DFT results

* Ga₆AlCN₆ [#20], dopants far apart: PBEsol0 (remark: doubtful: the moment doesn't fit the electron count, so bands are partly filled on this k-mesh) theoretical max. energy gap near EF 2.617 eV, theoretical E_gap (HOMO-LUMO) 0.000 eV, total spin magnetic moment of the cell 0.667 μB, maximum local spin moment 0.146 μB
* Mg₂ScBiO₆ [#146]: mBEEF theoretical max. energy gap near EF 2.882 eV, theoretical E_gap (HOMO-LUMO) 2.519 eV
* MgGeP₂ [#122]: r²SCANh theoretical max. energy gap near EF 2.192 eV, theoretical E_gap (HOMO-LUMO) 2.192 eV; vs expt.: MgGeP2 (sphalerite, F-43m): band gap 2.0 eV
* CdRh₂O₄ [#141]: GW (G0W0 from HSE06) theoretical max. energy gap near EF 2.671 eV, theoretical E_gap (HOMO-LUMO) 2.671 eV
* BiO₂ [#2], Bi-site Re (ReBi) (6-fold site), 1 in every 12 substituted: DFT-HSE06 (remark: doubtful) theoretical max. energy gap near EF 1.173 eV; vs expt.: undoped BiO2 (C2/c): optical gap 2.0 eV (at an unstated temperature)
* Cd₄ZnS₄Se [#44], Cd-site Ag (AgCd) (site 4 of 4), 1 in every 12 substituted: DFT-HSE06 theoretical max. energy gap near EF 1.825 eV, theoretical E_gap (HOMO-LUMO) 0.000 eV
* Cs2HfF4Cl2 [C2/m], Se substituting for Cl, 1 in 8: HSE12 theoretical max. energy gap near EF 3.453 eV, theoretical E_gap (HOMO-LUMO) 2.208 eV, total spin magnetic moment of the cell 1 μB, maximum local spin moment 0.541 μB
* AgInSe2 [R-3m], Ca substituting for In, 14.3% Ca: DFT-HSE06 theoretical max. energy gap near EF 0.590 eV, theoretical E_gap (HOMO-LUMO) 0.000 eV; vs expt.: undoped AgInSe2 (chalcopyrite, I-42d): band gap 1.2 eV (direct)